PBEsol run on ordered BaZr0.5Ti0.5Se3 in Fm-3m, #225 finished: incompressibility = 66 GPa
MACE-MPA-0 (machine-learned potential) run on FeAgO4 in I-4, #82 finished: incompressibility = 26 GPa
SCAN run on Ba2SiS2Se2 in P2_1/m, #11 (remark: doubtful: it includes the strain energy of another functional's geometry) finished: E_f = -1.81 eV atom⁻¹
r²SCAN+rVV10 run on NbAuAl in P63/mmc finished: density of states within about 0.2 eV of the Fermi energy = 0.613 states/eV per atom
r2SCAN run on Na2Rh in Fm-3m finished: net magnetic moment μ = 0.34 μB per atom
r2SCAN run on In2Ge2Te7 in Fd-3m, #227 finished: lowest optical-branch frequency at the BZ center (negative for an imaginary mode) = -49.47 cm^-1
GW (G₀W₀@r²SCAN) run on Mg3Cd3Se2Te4 in P3m1, -1% biaxial strain in the (0001) plane finished: calculated band gap = 2.00 eV
HSE06 run on ordered MoSi0.5Ge0.5 in Pmmm, #47 finished: lowest optical-branch frequency at the BZ center (negative for an imaginary mode) = -168.8 cm^-1
LDA run on Zr6ZnSn in Pm-3, #200 finished: density of states within about 0.2 eV of the Fermi energy = 1.106 states/eV per atom
r2SCAN run on RbNa2NbO4 in I-42m, #121 finished: εs = 6.2
r2SCAN run on HgMg3Te4 in Amm2, +2% uniaxial strain along [001], other dimensions held (remark: without LO-TO splitting) finished: maximum zone-center phonon frequency (no LO-TO splitting) = 274 cm^-1
PBEsol+DMFT run on Pd4Ni in I4/mmm, #139, +2% [110] uniaxial strain, lateral dimensions fixed finished: largest paramagnetic-state d-shell local moment at long times = 0.697 μ_B, largest equal-time local magnetic moment of any d shell = 1.073 μ_B, quasiparticle mass enhancement 1/Z = 1.611
PBEsol run on MgSO4 in F-43m, #216 finished: lowest optical-branch frequency at the BZ center (negative for an imaginary mode) = -65.68 cm^-1
SOGGA run on Nb5VMo2 in C2, #5 finished: volume per atom = 16.3 Å³/atom
MACE-MPA-0 (machine-learned potential) run on NbAu in P4/nmm, #129 finished: volume per atom = 17.9 Å³/atom
PBEsol run on Ta2CN in P3m1, #156, (0001) biaxial strain, ε = -1% finished: volume per atom = 13.1 Å³/atom
r²SCAN50 run on ordered GaAs0.25Sb0.75 in Pmm2, #25 (remark: doubtful) finished: calculated direct band gap = 2.913 eV [experimental value: GaAs0.25Sb0.75 (alloy, F-43m): band gap = 0.68 eV (polycrystal, 300 K, optical)]
LDA run on Cu2ZnSnS4 in P-42m (remark: without LO-TO splitting) finished: maximum zone-center phonon frequency (no LO-TO splitting) = 328 cm^-1 [experimental value: Cu2ZnSnS4 (I-4): highest zone-centre phonon = 352 cm⁻¹ (single crystal, polarised Raman scattering)]
PBEsol run on ordered Sc0.25Al0.75N in Amm2, #38, -2.4% [010] uniaxial strain finished: volume per atom = 11.3 Å³/atom
PBEsol run on Cs2TeO4 in I-42m, #121 finished: lowest optical-branch frequency at the BZ center (negative for an imaginary mode) = 34.35 cm^-1, mean clamped-ion dielectric constant = 2.196, orientationally averaged refractive index in the long-wavelength limit = 1.482, birefringence (ne − no) = -0.011
PBEsol run on AlGa3P2Sb2 in C2 (remark: doubtful) finished: εs = 15.2
MACE-MPA-0 (machine-learned potential) run on MgZr3N in Pmmm, #47, under 8 GPa finished: lowest optical-branch frequency at the BZ center (negative for an imaginary mode) = 112.1 cm^-1
r2SCAN run on GeSi5 in C2/m, #12, constrained to the SnSi5 lattice finished: lowest optical-branch frequency at the BZ center (negative for an imaginary mode) = 97.10 cm^-1
TM run on YIn2GaN4 in P-42m, #111 finished: electron band mass = 0.14 m0